First-principles data

crystal; space group; case; functional; remark; result; expt.
ordered In0.25Ga0.75As; P-43m; -; DFT-LDA; -; volume 23 Å³/atom; -
CuNiCo3; Imm2; -; PET-OMat-S (machine-learned potential); -; bulk modulus 182 GPa; -
(11-20)-oriented Co2PBr surface; P-6m2; 9.6 Å thick film; DFT-LDA; -; density of states within about 0.2 eV of the Fermi level 0.822 states/eV per atom; -
(110)-oriented NbHfC2 surface; P4/mmm; 4.5 Å thick film; r2SCAN meta-GGA; -; "mean distance to the nearest neighbour 2.188 Å; distance between the film's outermost nuclei 2.273 Å; shortest distance between two atoms 2.132 Å"; -
ordered Zr0.5Ti0.5Si; Pmn2_1; -; GGA-PBE; -; formation energy -0.8 eV/atom; -
ordered TaMoAs0.5P1.5; Cm; -; r2SCAN meta-GGA; -; "lattice constant a 11.82 Å; lattice constant b 3.317 Å; lattice constant c 6.580 Å"; -
SnPb3I8; -; atomically thin sheet; r2SCAN+D3(BJ); -; ionization potential 6.1 eV; -
Al3PtCoRh; P4mm; neutral antisite Rh on the Pt sublattice (Rh_Pt), 24-atom supercell; GGA-PBE; -; "density of states within about 0.4 eV of the Fermi level 0.417 states/eV per atom; spin polarisation near the Fermi level 16.33 %; net spin moment of the cell 2.858 μB; largest spin moment on one atom 0.718 μB"; -
WMo2Hf3C3N3; P31m; -; GGA-PBE; -; calculated band gap 0.0 eV; -
GaInAl4Se6; -; atomically thin sheet; GGA-PBEsol; -; formation energy -0.6 eV/atom; -
(110)-oriented InYN2 surface; P4/mmm; 4.8 Å thick film; GGA-PBEsol; -; work function 3.6 eV; -
face-centered cubic Pt; -; -; GGA-PBEsol; -; lattice constant a 3.916 Å; a = 3.92 Å (fcc)
CdMgSTe; P3m1; (11-20) surface, 8.6 Å film; GGA-PBEsol; -; calculated band gap 1.9 eV; -
trigonal Te; P3221; neutral H interstitial, 27-atom cell, from the pure elements; revTPSS; doubtful: it includes the strain energy of another functional's geometry; formation energy 1.3 eV; -
ordered PbS0.5Se0.5; R-3m; +1.5% biaxial strain in the (0001) plane ({111} of the parent cubic lattice); GGA-PBEsol; -; "lattice constant a 4.308 Å; lattice constant c 20.45 Å"; -
Hf3S4Se2; C2/m; atomically thin sheet, 2-layer; PBE+D3(BJ); -; calculated smallest direct gap 0.929 eV; -